Calculated properties

At the GGA-PBEsol level, Ho5Pt3 (space group P4/ncc) shows a bulk modulus of 85 GPa.

At the r²SCAN level, the Ir-Zn-Al compound Ir₆ZnAl₅ (space group P4/mmm) shows a bulk modulus of 249 GPa.

According to HSE06+D3, WS2 (space group R3m) has a formation energy of -0.91 eV per atom. In the lab, WS2 (C7, P63/mmc) shows a formation enthalpy of -259.4 kJ/mol (298.15 K).

According to r²SCAN, Ni₄Ga₂Ge₅ (nickel gallium germanide) (space group R-3m) has a formation energy of -0.20 eV per atom.

At the HSE level, rock-salt YN (space group Fm-3m) shows a volume of 14.6 Å³ per atom. When YN (Fm-3m) is measured, the volume is 14.65 Å³/atom (diffraction).

According to r²SCAN, Ti₃Cu₂C₂ (titanium copper carbide) (space group R-3m) has a net magnetic moment of 0.00 μB per atom.

At the r²SCAN+rVV10 level, Zn₂Ge₂Te₅ (space group P-3m1) shows a net magnetic moment of 0.00 μB per atom.

At the r²SCAN level, the Pd-Al compound Pd₃Al (space group I4/mmm) shows a mean energy of a set of vacancies of 0.72 eV.

At the r²SCAN level, Heusler ScPd₂Sn (110) (space group Fm-3m) shows a work function of 4.00 eV.

According to HSE, Rh₄Ti₃Te₄ (rhodium titanium telluride) (space group I-42m) has a calculated band gap of 1.18 eV.

At the r²SCAN level, RbAsF₆ (space group R-3m) shows a net magnetic moment of 0.00 μB per atom.

At the r²SCANh level, LiB3N (space group P-3m1) shows a calculated least direct gap of 3.60 eV, a density of 2.26 g/cm³ and an energy above competing phases of 267 meV/atom.

According to r²SCAN, CuTi₈Sn₇F₄₈ (copper titanium tin fluoride) (space group P4/mmm) has a calculated band gap of 0.23 eV.

At the r²SCAN level, the (20-23) surface of VWC2 (space group P63/mmc) shows a surface energy of 2.89 J/m².

At the r²SCAN+rVV10 level, Ca₃PbS₄ (calcium lead sulfide) (space group I4₁32) shows a density of 3.97 g/cm³, an energy above competing phases of 18 meV/atom and a cohesive energy of 4.76 eV/atom.

According to r²SCAN+rVV10, Bi₄Sb₃Te (space group Pm) has a bulk modulus of 39 GPa.

According to r²SCAN+U, Mg₂HfV₂O₆ (magnesium hafnium vanadium oxide) (space group Pnma) has a formation energy of -2.87 eV per atom.

At the r²SCAN+rVV10 level, LiInSe₂ (lithium indium selenide) (space group I4₁/amd) shows a density of 5.37 g/cm³, an energy above competing phases of 76 meV/atom and a cohesive energy of 3.37 eV/atom. In the lab, LiInSe2 (orthorhombic, Pna21) shows a density of 4.47 g/cm³.

At the learned potential, on a structure that it relaxed and DFT didn't level, the (110) surface of Nb-Sn compound NbSn₂ (space group I4/mcm) (slab: large) shows an adsorption energy of H by a learned potential, on a structure that it relaxed and DFT didn't of -0.75 eV.

At the r²SCAN level, Pt₄CdGa₄Si₃ (platinum cadmium gallium silicide) (space group R3m) shows a formation energy of -0.53 eV per atom.

According to r²SCAN, V₁₅OsB₁₆ (vanadium osmium boride) (space group P-4m2) has a net magnetic moment of 0.00 μB per atom.

At the r²SCAN level, the (001) surface of Ca₂CuO₃ (calcium copper oxide) (space group Immm) (remark: on (001), with the saddle 0.11 eV below the gas) shows a barrier to splitting gaseous NH3 in r2SCAN of 0.00 eV.

According to r²SCAN, the (010) surface of CaAcGe₃ (calcium actinium germanide) (space group Cmcm) has a work function of 2.39 eV.

At the r²SCAN level, LaCeN2 (space group R-3m) shows a shear modulus of 73 GPa and a Young's modulus of 183 GPa.